First-principles data

## Ru2Cu (P-6m2), on the lattice of Ru2Rh
r²SCAN results
net moment: 0.17 μB per atom

## CoPt3 (C2/m, #12), ε_biax = +1.2% in the (001) plane
DFT-LDA results
net moment: 0.69 μB per atom
experiment: unstrained Co0.25Pt0.75 (Pm-3m): saturation moment per atom 0.7 μB

## Lu2FeZnO6 (R-3)
DFT-LDA results
net moment: 0.20 μB per atom

## MnFeGa (I4mm, #107)
HSE12s results
net moment: 2.35 μB per atom

## CuV2O6 (P-1), -1% uniaxial strain along [001]
SCAN+rVV10 results
net moment: 0.11 μB per atom

## CuAu-I-type MnPd, ε_biax = +1% in the (001) plane
HSE results
net moment: 0.00 μB per atom

## WCo8 (I4/mmm, #139)
GGA-PBEsol results
net moment: 0.99 μB per atom

## D019 Fe3Sn (P63/mmc), +1% uniaxial strain along [1-100]
HSE results
net moment: 2.18 μB per atom
experiment: unstrained Fe3Sn (P63/mmc): saturation moment per atom 1.7 μB (single crystal, 2 K, SQUID magnetometry)

## Er2Ni2Al (Immm, #71)
HISS results
net moment: 1.21 μB per atom

## MnIr3 (P4/mmm, #123), ε_biax = +2.25% in the (110) plane
WC results
remark: not the ground state
net moment: 0.00 μB per atom

## Ni4Cu3 (R3), on the lattice of Pt4Cu3
GGA-PBEsol results
net moment: 0.26 μB per atom

## MnAgGa (P63/mmc, #194), with the lattice vectors of MnCuGa
MS-PBEl results
net moment: 1.06 μB per atom